Relaxed structures from a DFT study of B on Mo's site in MoO3 (Pnma)

They can include metastable forms and reference structures, such as a clean host or a free molecule. Learned potentials proposed many of the starting structures, and made any amorphous part.

A periodic cell (BMo31O96, charge +2, atomic moments summing to 0.9 μB), relaxed in r2SCAN+rVV10 with forces of up to 0.67 eV/Å left:
128
Lattice="0 7.3568 -7.8071 0 -7.3568 -7.8071 -13.7642 0 0" pbc="T T T"
O -10.537 0.359 -14.661
O -11.682 0.667 -14.369
Mo -5.428 0.953 -13.947
O -1.141 -0.84 -13.76
O -3.776 0.926 -13.773
O -6.032 -0.915 -13.638
O -7.782 0.918 -13.624
O -9.98 -0.787 -13.531
Mo -8.171 -0.919 -13.35
Mo -1.434 -0.931 -12.05
Mo -1.453 2.742 -12.048
O -3.092 -0.91 -11.915
O -5.662 -2.743 -11.789
O -12.839 -0.866 -11.778
O -5.688 0.924 -11.782
O -12.864 2.686 -11.809
O -3.102 2.746 -11.849
O -0.924 -2.759 -11.743
O -0.863 0.916 -11.71
O -10.634 -2.714 -11.564
O -8.139 -0.96 -11.643
O -10.752 0.935 -11.632
O -8.119 2.773 -11.612
Mo -12.295 -2.741 -11.474
Mo -12.384 0.914 -11.277
Mo -5.442 -2.749 -10.058
Mo -5.447 0.931 -10.056
Mo -5.431 4.61 -10.045
O -3.786 -2.72 -9.891
O -3.789 0.907 -9.919
O -1.227 2.727 -9.857
O -3.777 4.622 -9.852
O -1.345 -4.515 -9.791
O -6.005 -0.914 -9.756
O -1.232 -0.917 -9.839
O -5.959 -4.586 -9.746
O -7.812 -2.752 -9.715
O -12.59 -2.704 -9.744
O -7.797 0.922 -9.745
O -5.971 2.768 -9.739
O -12.538 4.456 -9.727
O -7.822 4.607 -9.723
O -9.981 -4.668 -9.559
O -9.967 -0.879 -9.615
O -12.49 0.91 -9.564
O -9.991 2.731 -9.592
Mo -8.319 -4.603 -9.423
Mo -8.314 -0.908 -9.391
Mo -8.336 2.762 -9.421
B -13.186 -5.817 -8.559
Mo -1.61 -4.492 -8.063
Mo -1.492 -0.881 -8.118
Mo -1.479 2.724 -8.132
Mo -1.278 6.39 -8.143
O -0.663 -6.346 -8.046
O -12.886 -4.625 -7.966
O -3.146 -0.856 -7.967
O -3.134 2.687 -7.97
O -5.652 -6.438 -7.861
O -3.26 -4.58 -7.919
O -5.658 -2.738 -7.867
O -5.659 0.917 -7.868
O -5.679 4.617 -7.864
O -2.916 6.621 -7.906
O -1.014 -2.737 -7.756
O -12.852 -0.93 -7.771
O -0.908 0.906 -7.791
O -1.004 4.539 -7.792
O -12.897 6.252 -7.833
O -8.075 -4.62 -7.701
O -10.681 -2.762 -7.716
O -8.124 -0.899 -7.672
O -12.871 2.704 -7.749
O -8.111 2.756 -7.695
O -10.644 4.643 -7.658
O -8.132 6.482 -7.703
Mo -12.333 -2.776 -7.568
O -10.671 0.92 -7.572
Mo -12.308 4.604 -7.482
Mo -12.325 0.92 -7.435
Mo -5.421 -2.732 -6.145
Mo -5.424 0.92 -6.144
Mo -5.411 4.585 -6.15
O -1.269 -4.71 -5.994
O -3.763 -2.726 -5.989
O -3.769 0.909 -5.981
O -3.754 4.626 -6.032
O -1.238 -0.885 -5.925
O -1.251 2.712 -5.918
O -7.815 4.619 -5.859
O -5.959 -4.582 -5.84
O -12.563 -2.829 -5.841
O -7.794 -2.746 -5.837
O -5.974 -0.909 -5.83
O -7.809 0.926 -5.814
O -5.954 2.771 -5.844
O -9.967 -4.591 -5.741
O -9.998 -0.925 -5.67
O -12.562 0.899 -5.672
O -9.995 2.747 -5.674
O -12.537 4.536 -5.714
Mo -8.314 -4.565 -5.528
Mo -8.34 -0.915 -5.512
Mo -8.337 2.745 -5.529
Mo -1.467 -0.917 -4.203
Mo -1.485 2.753 -4.202
O -3.14 2.768 -4.053
O -5.644 -2.754 -3.964
O -0.912 -2.796 -3.978
O -3.118 -0.932 -4.029
O -5.659 0.929 -3.973
O -12.825 -0.928 -3.851
O -10.667 -2.796 -3.796
O -8.105 -0.923 -3.79
O -0.942 0.917 -3.839
O -12.833 2.726 -3.841
O -8.101 2.791 -3.808
Mo -12.314 0.907 -3.675
O -10.664 0.895 -3.734
Mo -12.321 -2.808 -3.632
Mo -5.432 0.923 -2.249
O -1.154 -1.006 -2.067
O -3.775 0.916 -2.087
O -5.977 -0.912 -1.935
O -7.783 0.926 -1.949
O -9.995 -0.856 -1.791
O -12.549 0.99 -1.807
Mo -8.338 -0.909 -1.634

A periodic cell (BMo31O96, charge +2, atomic moments summing to 0.9 μB), relaxed in r2SCAN+rVV10 with forces of up to 0.67 eV/Å left:
128
Lattice="0 7.3568 -7.8071 0 -7.3568 -7.8071 -13.7642 0 0" pbc="T T T"
B -13.602 0.001 -14.374
Mo -5.405 0.909 -13.97
O -3.748 0.916 -13.763
O -5.924 -0.934 -13.662
O -7.745 0.913 -13.684
O -9.945 -0.89 -13.6
O -0.886 -0.786 -13.625
O -12.723 0.748 -13.593
Mo -8.289 -0.926 -13.389
O -3.036 -0.988 -11.939
Mo -1.458 2.769 -11.934
O -5.607 -2.772 -11.794
Mo -1.393 -0.93 -11.814
Mo -12.27 0.939 -11.794
O -10.622 0.939 -11.783
O -5.65 0.921 -11.795
O -3.111 2.776 -11.844
O -8.093 -0.926 -11.662
O -12.771 2.771 -11.693
O -8.091 2.755 -11.659
O -0.881 -2.779 -11.644
O -12.77 -0.937 -11.596
O -0.925 0.916 -11.618
O -10.606 -2.789 -11.543
Mo -12.25 -2.776 -11.338
Mo -5.396 -2.761 -10.07
Mo -5.416 0.911 -10.075
Mo -5.404 4.59 -10.069
O -3.735 -2.737 -9.881
O -3.75 0.869 -9.928
O -3.741 4.597 -9.889
O -5.913 -4.602 -9.765
O -7.751 -2.765 -9.789
O -1.229 -0.953 -9.814
O -5.951 -0.925 -9.78
O -12.491 0.933 -9.814
O -7.773 0.917 -9.78
O -1.227 2.746 -9.794
O -5.94 2.752 -9.762
O -7.785 4.602 -9.78
O -1.099 -4.764 -9.729
O -9.905 -4.64 -9.683
O -9.958 -0.927 -9.661
O -9.967 2.76 -9.663
O -12.474 -2.798 -9.617
O -12.583 4.646 -9.618
Mo -8.247 -4.604 -9.484
Mo -8.296 -0.924 -9.483
Mo -8.305 2.762 -9.483
O -11.753 -5.64 -8.456
Mo -1.5 2.685 -8.071
Mo -1.496 6.327 -8.144
Mo -1.335 -4.683 -8.006
Mo -1.45 -0.975 -8.036
Mo -12.258 0.928 -8.043
O -5.6 -6.449 -7.889
O -2.989 -4.691 -7.876
O -5.631 -2.757 -7.894
O -3.096 -0.962 -7.897
O -10.617 0.939 -7.854
O -5.622 0.899 -7.895
O -3.151 2.668 -7.943
O -5.629 4.593 -7.894
O -3.129 6.426 -7.86
O -8.058 -4.605 -7.757
O -0.891 -2.802 -7.778
O -12.8 -0.904 -7.831
O -8.082 -0.931 -7.76
O -0.917 0.87 -7.815
O -12.856 2.74 -7.797
O -8.091 2.757 -7.759
O -1.006 4.548 -7.767
O -12.831 -4.537 -7.683
O -8.022 6.437 -7.748
O -10.594 -2.8 -7.628
O -10.706 4.643 -7.636
O -0.806 -6.587 -7.545
O -13.022 6.415 -7.54
Mo -12.24 -2.722 -7.428
Mo -12.348 4.589 -7.418
Mo -5.41 -2.77 -6.17
Mo -5.413 0.907 -6.169
Mo -5.406 4.581 -6.17
O -3.749 -2.78 -6.005
O -3.752 0.914 -5.986
O -3.745 4.542 -6.002
O -5.946 -4.603 -5.871
O -7.773 -2.762 -5.872
O -1.178 -0.951 -5.942
O -5.944 -0.93 -5.855
O -12.459 0.906 -5.947
O -7.763 0.907 -5.883
O -5.95 2.746 -5.875
O -1.248 2.743 -5.889
O -7.766 4.589 -5.879
O -9.948 -4.637 -5.783
O -1.138 -4.619 -5.844
O -9.962 -0.907 -5.763
O -12.492 -2.658 -5.696
O -9.959 2.736 -5.744
O -12.537 4.511 -5.688
Mo -8.289 -4.608 -5.579
Mo -8.302 -0.925 -5.57
Mo -8.295 2.75 -5.581
Mo -1.46 -0.935 -4.21
Mo -12.312 0.919 -4.227
Mo -1.431 2.74 -4.155
O -3.112 -0.924 -4.089
O -5.622 -2.774 -3.986
O -5.613 0.916 -3.986
O -0.907 -2.745 -3.853
O -0.871 0.895 -3.941
O -8.056 2.745 -3.861
O -3.073 2.74 -3.934
O -12.849 -0.853 -3.775
O -8.108 -0.917 -3.842
O -10.696 0.904 -3.844
O -12.831 2.695 -3.798
O -10.637 -2.689 -3.662
Mo -12.289 -2.715 -3.529
Mo -5.39 0.906 -2.264
O -3.73 0.885 -2.086
O -5.929 -0.931 -1.969
O -1.303 -0.883 -2.043
O -7.716 0.915 -1.973
O -9.955 -0.812 -1.756
Mo -8.291 -0.908 -1.657
O -12.328 0.994 -1.449

A periodic cell (BMo31O96, charge +1, atomic moments summing to 1.7 μB), relaxed in r2SCAN+rVV10 with forces of up to 1.00 eV/Å left:
128
Lattice="0 7.3568 -7.8071 0 -7.3568 -7.8071 -13.7642 0 0" pbc="T T T"
Mo -5.408 0.925 -13.945
O -7.748 0.924 -13.66
O -3.755 0.925 -13.735
O -9.952 -0.875 -13.559
O -5.939 -0.918 -13.642
O -1.139 -0.928 -13.609
O -12.714 1.07 -13.565
Mo -8.297 -0.914 -13.365
Mo -1.467 -0.954 -11.909
O -3.043 2.815 -11.933
O -5.617 -2.758 -11.771
O -3.127 -0.95 -11.823
Mo -12.283 0.883 -11.758
O -5.658 0.931 -11.772
Mo -1.397 2.745 -11.805
O -12.794 -0.936 -11.651
O -10.631 0.884 -11.739
O -0.935 -2.801 -11.628
O -8.091 -0.919 -11.636
O -0.938 0.903 -11.602
O -12.791 2.76 -11.591
O -8.095 2.766 -11.639
O -10.628 -2.804 -11.459
Mo -12.284 -2.817 -11.359
Mo -5.418 0.93 -10.052
Mo -5.404 -2.754 -10.046
Mo -5.405 4.601 -10.042
O -3.744 -2.772 -9.857
O -3.754 0.968 -9.913
O -3.746 4.58 -9.854
O -1.301 -4.669 -9.825
O -7.765 -2.756 -9.759
O -5.932 -0.912 -9.751
O -1.242 -0.93 -9.773
O -12.511 0.915 -9.785
O -7.774 0.922 -9.761
O -1.257 2.749 -9.806
O -7.77 4.602 -9.759
O -5.934 -4.591 -9.743
O -5.956 2.765 -9.743
O -9.939 -4.637 -9.598
O -12.594 -2.841 -9.629
O -9.967 -0.916 -9.626
O -9.965 2.755 -9.644
O -12.502 4.581 -9.604
Mo -8.279 -4.6 -9.453
Mo -8.307 -0.918 -9.461
Mo -8.308 2.763 -9.458
O -11.536 -6.466 -8.729
Mo -1.48 -4.519 -8.119
Mo -1.503 -0.87 -8.05
Mo -12.297 0.947 -8.002
Mo -1.483 2.783 -8.027
Mo -1.242 6.494 -8.004
O -5.606 -6.438 -7.866
O -5.636 -2.748 -7.871
O -3.158 -0.85 -7.914
O -5.626 0.924 -7.871
O -3.134 2.745 -7.884
O -5.64 4.605 -7.872
O -3.115 -4.62 -7.825
O -12.873 -0.911 -7.793
O -10.651 0.945 -7.809
O -0.936 0.933 -7.787
O -12.862 2.725 -7.777
O -0.982 4.574 -7.77
O -2.902 6.554 -7.809
O -8.046 -4.598 -7.729
O -1.012 -2.734 -7.749
O -8.078 -0.915 -7.737
O -8.094 2.762 -7.733
O -12.891 6.285 -7.651
O -8.05 6.449 -7.728
O -10.709 -2.803 -7.636
O -10.634 4.653 -7.595
O -0.769 -6.305 -7.53
O -13.02 -4.576 -7.512
Mo -12.355 -2.741 -7.417
Mo -12.292 4.636 -7.382
B -13.578 -5.54 -6.554
Mo -5.414 -2.745 -6.146
Mo -5.421 0.925 -6.143
Mo -5.409 4.606 -6.148
O -3.755 -2.712 -5.977
O -3.763 0.908 -5.955
O -3.749 4.604 -5.992
O -7.773 -2.755 -5.857
O -1.251 -0.931 -5.869
O -12.49 0.885 -5.901
O -7.771 0.925 -5.855
O -1.22 2.75 -5.919
O -7.777 4.601 -5.855
O -0.884 -4.759 -5.802
O -9.953 -4.632 -5.762
O -5.933 -4.586 -5.842
O -5.961 -0.913 -5.838
O -5.944 2.765 -5.844
O -12.532 -2.679 -5.686
O -9.963 -0.913 -5.747
O -9.967 2.748 -5.719
Mo -8.298 -4.598 -5.56
Mo -8.305 -0.917 -5.556
Mo -8.309 2.763 -5.552
O -12.526 4.477 -5.617
Mo -12.304 0.897 -4.179
Mo -1.469 2.751 -4.188
Mo -1.434 -0.922 -4.135
O -5.62 -2.758 -3.961
O -5.629 0.925 -3.961
O -3.122 2.742 -4.046
O -3.081 -0.922 -3.92
O -10.672 0.904 -3.861
O -0.885 0.918 -3.913
O -0.89 -2.764 -3.825
O -12.844 -0.89 -3.791
O -8.095 -0.913 -3.829
O -12.85 2.675 -3.791
O -8.082 2.763 -3.827
O -10.617 -2.731 -3.706
Mo -12.267 -2.757 -3.508
Mo -5.399 0.925 -2.237
O -3.741 0.934 -2.065
O -7.743 0.921 -1.951
O -5.928 -0.918 -1.941
O -1.096 -0.803 -1.929
O -9.943 -0.887 -1.8
O -12.461 0.944 -1.74
Mo -8.285 -0.916 -1.644

A periodic cell (BMo31O96, charge -1), relaxed in r2SCAN+rVV10 with forces of up to 0.21 eV/Å left:
128
Lattice="0 7.3568 -7.8071 0 -7.3568 -7.8071 -13.7642 0 0" pbc="T T T"
B -12.326 0.282 -15.009
Mo -5.389 0.921 -13.97
O -12.276 0.747 -13.787
O -3.733 0.908 -13.822
O -1.267 -0.98 -13.746
O -5.927 -0.923 -13.659
O -7.746 0.915 -13.665
O -9.927 -0.926 -13.618
Mo -8.281 -0.923 -13.377
Mo -1.428 -0.923 -12.018
Mo -1.424 2.759 -12.026
O -3.085 2.739 -11.851
O -5.64 -2.766 -11.79
O -12.84 -0.97 -11.802
O -3.087 -0.91 -11.823
O -5.631 0.923 -11.799
O -0.877 0.917 -11.82
O -12.781 2.759 -11.83
O -0.894 -2.772 -11.703
O -10.552 0.87 -11.677
O -10.629 -2.748 -11.559
O -8.104 -0.935 -11.645
Mo -12.222 0.893 -11.627
O -8.081 2.764 -11.645
Mo -12.293 -2.749 -11.395
Mo -5.395 -2.755 -10.064
Mo -5.412 0.923 -10.069
Mo -5.402 4.591 -10.07
O -3.741 -2.749 -9.916
O -1.21 -0.85 -9.871
O -12.481 0.899 -9.905
O -3.759 0.944 -9.904
O -1.193 2.732 -9.865
O -3.747 4.564 -9.929
O -5.927 -4.595 -9.755
O -1.184 -4.584 -9.837
O -7.77 -2.762 -9.76
O -5.938 -0.917 -9.771
O -7.78 0.914 -9.777
O -5.954 2.757 -9.76
O -7.779 4.598 -9.765
O -12.531 -2.685 -9.684
O -12.535 4.596 -9.732
O -9.94 -4.637 -9.621
O -9.967 -0.932 -9.613
O -9.968 2.75 -9.637
Mo -8.287 -4.602 -9.461
Mo -8.314 -0.924 -9.462
Mo -8.314 2.753 -9.471
O -11.662 -6.401 -8.322
Mo -1.379 -4.596 -8.105
Mo -1.449 -0.882 -8.142
Mo -1.409 2.763 -8.136
Mo -1.444 6.451 -8.099
O -3.112 -0.837 -7.968
O -3.107 6.333 -7.971
O -5.633 -6.445 -7.887
O -3.045 -4.472 -7.914
O -5.616 -2.747 -7.889
O -5.642 0.916 -7.89
O -12.831 2.73 -7.869
O -3.069 2.764 -7.947
O -5.617 4.594 -7.89
O -1.1 -6.445 -7.802
O -0.986 -2.649 -7.813
O -12.863 -0.862 -7.829
O -0.863 0.951 -7.796
O -0.865 4.569 -7.817
O -8.048 -4.615 -7.735
O -13.031 -4.4 -7.74
O -10.689 -2.871 -7.684
O -8.071 -0.915 -7.736
O -10.663 0.904 -7.74
O -8.085 2.753 -7.743
O -10.677 4.626 -7.713
O -8.018 6.447 -7.744
O -12.912 6.417 -7.637
Mo -12.357 -2.789 -7.474
Mo -12.315 0.898 -7.49
Mo -12.334 4.567 -7.506
Mo -5.398 -2.751 -6.16
Mo -5.407 0.919 -6.164
Mo -5.399 4.593 -6.161
O -3.748 -2.712 -5.973
O -3.753 0.923 -6
O -3.747 4.58 -5.976
O -5.916 -4.596 -5.865
O -1.226 -4.545 -5.934
O -7.773 -2.76 -5.872
O -5.947 -0.916 -5.85
O -1.22 -0.854 -5.909
O -7.77 0.918 -5.857
O -1.174 2.736 -5.912
O -5.942 2.756 -5.861
O -7.757 4.592 -5.875
O -9.947 -4.634 -5.756
O -12.495 4.461 -5.779
O -12.536 -2.604 -5.712
O -9.961 -0.903 -5.728
O -12.442 0.936 -5.738
O -9.957 2.749 -5.728
Mo -8.298 -4.605 -5.569
Mo -8.305 -0.925 -5.564
Mo -8.3 2.757 -5.564
Mo -1.415 -0.915 -4.187
Mo -1.408 2.747 -4.189
O -5.651 -2.766 -3.987
O -3.075 -0.888 -4.003
O -5.611 0.925 -3.98
O -3.07 2.723 -4.038
O -0.901 -2.75 -3.903
O -10.597 -2.766 -3.766
O -12.815 -0.883 -3.838
O -8.082 -0.923 -3.835
O -0.84 0.92 -3.844
O -12.809 2.723 -3.795
O -8.071 2.763 -3.838
Mo -12.262 -2.79 -3.659
O -10.616 0.933 -3.721
Mo -12.265 0.899 -3.559
Mo -5.39 0.924 -2.252
O -3.738 0.935 -2.062
O -5.919 -0.924 -1.963
O -1.179 -0.932 -2.013
O -7.741 0.919 -1.973
O -9.941 -0.876 -1.783
Mo -8.282 -0.917 -1.658
O -12.393 0.784 -1.708

A periodic cell (BMo31O96, charge -3), relaxed in r2SCAN+rVV10 with forces of up to 0.34 eV/Å left:
128
Lattice="0 7.3568 -7.8071 0 -7.3568 -7.8071 -13.7642 0 0" pbc="T T T"
B -11.978 0.266 -14.734
Mo -5.441 0.929 -13.956
O -3.784 0.925 -13.822
O -5.958 -0.916 -13.655
O -1.257 -0.935 -13.722
O -7.817 0.916 -13.65
O -9.987 -1.023 -13.454
O -12.514 0.712 -13.518
Mo -8.34 -0.932 -13.355
Mo -1.451 -0.899 -12.003
Mo -1.448 2.78 -12.012
O -5.681 -2.759 -11.776
O -3.12 -0.891 -11.829
O -5.661 0.925 -11.785
O -3.117 2.767 -11.847
O -0.963 -2.747 -11.696
O -12.904 -0.977 -11.664
O -0.952 0.944 -11.743
O -12.845 2.808 -11.743
O -8.066 -0.926 -11.625
Mo -12.276 0.932 -11.615
O -10.601 0.913 -11.618
O -8.119 2.77 -11.64
O -10.659 -2.771 -11.525
Mo -12.331 -2.756 -11.389
Mo -5.449 0.931 -10.052
Mo -5.45 4.608 -10.053
Mo -5.441 -2.753 -10.047
O -1.212 -4.582 -9.856
O -3.786 -2.745 -9.902
O -1.27 -0.864 -9.855
O -3.796 0.956 -9.874
O -1.224 2.801 -9.857
O -3.795 4.593 -9.915
O -12.563 0.925 -9.835
O -7.812 0.925 -9.769
O -5.986 2.766 -9.755
O -7.814 4.61 -9.752
O -5.969 -4.591 -9.747
O -12.575 -2.771 -9.674
O -7.819 -2.765 -9.748
O -5.968 -0.912 -9.749
O -12.546 4.696 -9.712
O -10.012 -4.649 -9.586
O -9.997 -0.93 -9.639
O -10.004 2.788 -9.635
Mo -8.348 -0.921 -9.469
Mo -8.353 2.769 -9.47
Mo -8.366 -4.608 -9.445
Mo -1.361 -4.584 -8.121
Mo -1.456 -0.878 -8.127
Mo -1.397 2.812 -8.127
Mo -1.377 6.495 -8.099
O -3.045 6.341 -7.959
O -5.693 -6.434 -7.874
O -3.031 -4.443 -7.9
O -5.658 -2.75 -7.877
O -12.9 -0.885 -7.866
O -3.124 -0.861 -7.933
O -5.681 0.929 -7.877
O -12.86 2.794 -7.897
O -3.063 2.843 -7.927
O -5.657 4.597 -7.877
O -1.122 -6.41 -7.778
O -13.019 -4.454 -7.751
O -0.972 -2.657 -7.81
O -10.651 0.918 -7.788
O -0.931 0.974 -7.825
O -0.834 4.627 -7.811
O -8.096 -4.602 -7.719
O -10.706 -2.831 -7.693
O -8.11 -0.909 -7.738
O -8.115 2.758 -7.739
O -10.66 4.635 -7.699
O -8.121 6.436 -7.714
Mo -12.323 0.924 -7.641
O -12.804 6.513 -7.568
O -10.875 -6.707 -7.472
Mo -12.382 -2.81 -7.491
Mo -12.325 4.657 -7.499
Mo -5.447 -2.749 -6.143
Mo -5.445 0.925 -6.148
Mo -5.442 4.603 -6.145
O -3.797 -2.711 -5.953
O -3.79 0.93 -5.994
O -3.791 4.6 -5.96
O -1.232 -4.538 -5.913
O -7.811 -2.755 -5.865
O -1.263 -0.866 -5.924
O -12.533 0.964 -5.912
O -1.223 2.796 -5.937
O -7.781 4.588 -5.858
O -5.959 -4.592 -5.846
O -5.985 -0.91 -5.846
O -7.81 0.924 -5.85
O -5.974 2.759 -5.844
O -12.498 4.534 -5.772
O -10.014 -4.597 -5.724
O -12.57 -2.661 -5.735
O -10.003 -0.921 -5.747
O -9.996 2.784 -5.746
Mo -8.367 -4.604 -5.568
Mo -8.355 -0.923 -5.56
Mo -8.348 2.759 -5.555
Mo -1.426 -0.895 -4.198
Mo -1.44 2.777 -4.213
O -5.696 -2.749 -3.974
O -3.089 -0.877 -3.978
O -5.652 0.923 -3.968
O -3.107 2.743 -4.038
O -0.944 -2.729 -3.892
O -12.888 -0.895 -3.946
O -0.916 0.948 -3.922
O -12.899 2.788 -3.937
O -10.643 -2.725 -3.777
O -8.133 -0.92 -3.828
O -10.632 0.939 -3.828
O -8.133 2.765 -3.821
Mo -12.312 -2.721 -3.643
Mo -12.312 0.944 -3.633
Mo -5.442 0.93 -2.235
O -1.146 -0.874 -2.018
O -12.527 0.946 -1.973
O -7.796 0.923 -1.954
O -3.79 0.942 -2.039
O -5.967 -0.913 -1.939
O -10.009 -0.889 -1.806
Mo -8.366 -0.905 -1.639

A periodic cell (BMo31O96, charge +1, atomic moments summing to 1.7 μB), relaxed in r2SCAN+rVV10 with forces of up to 1.08 eV/Å left:
128
Lattice="0 7.3568 -7.8071 0 -7.3568 -7.8071 -13.7642 0 0" pbc="T T T"
B -13.569 0.027 -14.38
Mo -5.401 0.911 -13.963
O -3.749 0.912 -13.751
O -5.926 -0.934 -13.661
O -7.74 0.91 -13.682
O -9.947 -0.885 -13.589
O -0.877 -0.763 -13.627
O -12.704 0.762 -13.582
Mo -8.291 -0.924 -13.385
O -3.032 -0.986 -11.947
Mo -1.46 2.789 -11.925
O -5.61 -2.769 -11.787
Mo -1.386 -0.912 -11.825
O -5.655 0.913 -11.789
Mo -12.277 0.951 -11.772
O -3.119 2.792 -11.836
O -8.088 -0.927 -11.657
O -10.625 0.945 -11.748
O -12.782 2.77 -11.671
O -8.082 2.751 -11.654
O -0.88 -2.759 -11.645
O -12.788 -0.924 -11.602
O -0.93 0.932 -11.617
O -10.609 -2.781 -11.537
Mo -12.258 -2.765 -11.333
Mo -5.398 -2.764 -10.061
Mo -5.412 0.909 -10.07
Mo -5.399 4.591 -10.063
O -3.74 -2.744 -9.87
O -3.748 0.875 -9.932
O -3.74 4.608 -9.873
O -1.086 -4.724 -9.755
O -5.923 -4.602 -9.761
O -7.76 -2.767 -9.781
O -5.948 -0.927 -9.768
O -1.247 -0.913 -9.821
O -12.509 0.926 -9.801
O -7.771 0.913 -9.776
O -5.928 2.75 -9.761
O -1.234 2.766 -9.787
O -7.764 4.591 -9.78
O -9.959 -0.926 -9.66
O -9.931 -4.629 -9.639
O -12.487 -2.752 -9.621
O -9.962 2.754 -9.647
O -12.583 4.675 -9.647
Mo -8.274 -4.604 -9.471
Mo -8.301 -0.929 -9.477
Mo -8.302 2.753 -9.479
O -11.532 -6.358 -8.75
Mo -1.492 2.707 -8.063
Mo -1.467 6.357 -8.139
Mo -1.235 -4.655 -8.023
Mo -1.476 -0.946 -8.045
Mo -12.29 0.89 -8.019
O -5.597 -6.446 -7.885
O -5.637 -2.763 -7.89
O -3.126 -0.907 -7.905
O -5.619 0.904 -7.889
O -3.147 2.685 -7.923
O -5.632 4.59 -7.889
O -2.895 -4.719 -7.829
O -0.972 -2.74 -7.793
O -12.848 -0.892 -7.799
O -8.084 -0.93 -7.753
O -10.644 0.897 -7.832
O -0.927 0.902 -7.799
O -12.869 2.748 -7.805
O -8.078 2.755 -7.755
O -1.002 4.572 -7.766
O -3.103 6.458 -7.849
O -8.051 -4.61 -7.746
O -12.886 -4.453 -7.665
O -10.701 4.634 -7.654
O -8.037 6.431 -7.748
O -10.625 -2.828 -7.61
O -0.757 -6.57 -7.545
O -13.011 6.413 -7.533
Mo -12.283 -2.804 -7.399
Mo -12.347 4.58 -7.434
Mo -5.403 -2.768 -6.166
Mo -5.415 0.91 -6.161
Mo -5.407 4.584 -6.164
O -3.744 -2.765 -6.012
O -3.758 0.922 -5.969
O -3.748 4.552 -5.999
O -5.934 -4.602 -5.861
O -7.774 -2.766 -5.87
O -5.941 -0.93 -5.855
O -1.215 -0.923 -5.938
O -12.48 0.944 -5.92
O -7.765 0.909 -5.877
O -5.953 2.749 -5.864
O -1.242 2.772 -5.883
O -7.769 4.59 -5.872
O -9.948 -4.652 -5.764
O -1.136 -4.595 -5.819
O -9.959 2.745 -5.761
O -9.962 -0.911 -5.744
O -12.526 4.522 -5.702
Mo -8.292 -4.61 -5.576
O -12.52 -2.642 -5.635
Mo -8.304 -0.929 -5.571
Mo -8.3 2.75 -5.576
Mo -1.459 -0.92 -4.206
Mo -12.294 0.934 -4.198
O -3.112 -0.914 -4.059
Mo -1.427 2.754 -4.15
O -5.611 -2.77 -3.982
O -5.626 0.916 -3.979
O -10.662 0.922 -3.882
O -0.878 0.915 -3.937
O -8.083 2.746 -3.851
O -3.074 2.754 -3.938
O -0.922 -2.723 -3.838
O -8.084 -0.923 -3.844
O -12.846 -0.843 -3.811
O -12.829 2.722 -3.809
O -10.618 -2.709 -3.673
Mo -12.274 -2.704 -3.57
Mo -5.393 0.912 -2.256
O -3.735 0.901 -2.087
O -5.929 -0.929 -1.961
O -1.286 -0.851 -2.038
O -7.735 0.914 -1.967
O -9.938 -0.875 -1.801
O -12.448 0.855 -1.761
Mo -8.277 -0.921 -1.664
